{"compound": "BaAlSi", "space_group": "P-6m2", "method": "r2SCAN", "formation energy [eV/atom]": -0.47}
{"compound": "Mo³⁺-doped Cs2NaYCl6", "method": "embedded-cluster CASCI(3,5) on r2SCAN orbitals", "²E level [eV]": 1.274, "⁴T2 absorption [eV]": 2.542, "Stokes shift of ⁴T2 [eV]": 0.593, "emission energy [eV]": 1.274}
{"compound": "AlB2-type VB2", "space_group": "P6/mmm", "method": "r2SCAN", "magnetic moment [μB/atom]": 0.00}
{"compound": "Ru2VGa", "space_group": "Fm-3m", "method": "r2SCAN+rVV10", "density [g/cm³]": 10.14, "cohesive energy [eV/atom]": 5.90, "states at Fermi level [per eV per atom]": 0.13}
{"compound": "CoNbO4", "space_group": "C2/m", "method": "r2SCAN+rVV10", "volume [Å³/atom]": 11.6, "experimental value": "volume 11.76 Å³/atom (diffraction)"}
{"compound": "LaZrOs4", "space_group": "P6_3mc", "method": "PBE", "formation energy [eV/atom]": -0.11}
{"compound": "LuRe2BC", "space_group": "Cmcm", "system": "interstitial H", "method": "r2SCAN", "binding energy of one added H atom [eV]": -0.94, "volume that one added H atom takes up [Å³]": 2.0, "change of the cell's net moment with one H atom added [μB]": 0.00}
{"compound": "TlAlF6", "space_group": "P4_2/m", "method": "r2SCAN+rVV10", "density [g/cm³]": 6.59, "energy above competing phases [meV/atom]": 95, "cohesive energy [eV/atom]": 4.32}